NaCl-type lanthanum mononitride by PET-MAD (a learned potential that was trained on r²SCAN), at its own relaxed structure and not DFT's → volume 17.9 Å³/atom [measured: volume = 18.30 Å³/atom (diffraction)]
FeB-type hafnium monosilicide by r²SCAN+D3 → volume 16.7 Å³/atom [measured: volume = 16.97 Å³/atom (diffraction)]
L21 Rh2MnSn by GGA-PBEsol → volume 14.8 Å³/atom [measured: volume = 15.27 Å³/atom (diffraction)]
delta-NaAsSe2 by DFT-LDA → volume 23.8 Å³/atom [measured: volume = 26.13 Å³/atom (diffraction)]